Computed values

[rev-vdW-DF2] Sb3Al2GaP2As4 [Cm]: volume = 24.3 Å³/atom
[LDA (VWN)] 4H-tin disulfide, nanosheet, number of layers: 2: computed band gap = 1.26 eV [measured: bulk SnS2 (4-layer polytype, P63mc): band gap = 2.22 eV (optical absorption)]
[PBE] alpha-Zr [P63/mmc], (0001) surface, 15.4 Å film: work function = 4.17 eV [measured: Zr (P63/mmc): work function = 4.05 eV (photoelectric measurement)]
[PBEsol] YScInN3 [Imm2], (010) surface, 9.4 Å film: surface energy = 1.03 J/m2